First-principles data

Compound & Symmetry & System & Method & Computed band-gap energy [eV] & measured \\
\hline
cubic perovskite PbSnO3 & Pm-3m & started as Pm-3m & GW (G0W0 from PBE) & 2.64 & PbSnO3 (Fd-3m): band gap = 2.8 eV (powder, UV-vis diffuse reflectance) \\
Hf₂ZrNbO₈ & Pmm2 & +1.6% biaxial strain in the (001) plane & PBEsol & 0.00 & - \\
YSbS₃ & - & two-dimensional crystal & PBEsol & 1.81 & - \\
L12 Ni₃Ge & - & on the lattice of Ni3Mn & MS2 & 0.00 & - \\
Cs₂LiSbI₆ & Fm-3m & at 1.5 GPa & HSE06 & 2.14 & - \\
ordered Hf₀.₅Zr₀.₅S₂ & P2/m & +2.25% shear strain between [010] and [100] & PBE+D3(BJ) & 0.71 & - \\
wurtzite MgO & P63mc & - & GW (G0W0 from PBE) & 5.64 & MgO (Fm-3m): band gap = 8.0 eV (probably optical gap) \\
Hf₃SnO₈ & C222 & - & r2SCAN & 4.80 & - \\
ordered ZnS₀.₅Se₀.₅ & P3m1 & -1.5% biaxial strain in the (0001) plane & HSE06@PBE & 2.76 & - \\
tetragonal Ruddlesden-Popper Sr₃Hf₂O₇ & - & at 4.5 GPa & r2SCAN & 4.31 & - \\
Au₂In₃Sb & R3m & -2.25% biaxial strain in the (0001) plane, other dimensions held & PBEsol & 0.00 & - \\
ordered PbHf₀.₅Ti₀.₅O₃ & R3m & - & PBE & 2.55 & - \\
VCoNiSi₃ & R3m & +3.6% uniaxial strain along [0001], other dimensions held & LDA & 0.00 & - \\
Ag2NiSn & Fm-3m & - & r2SCAN & 0.00 & - \\
WReS₄ & P-6m2 & at 1 GPa & PBE & 0.00 & - \\
ordered W₀.₅Mo₀.₅Se₀.₇₅Te₁.₂₅ & P3m1 & +2% uniaxial strain along [0001] & HSE06@PBE & 0.93 & - \\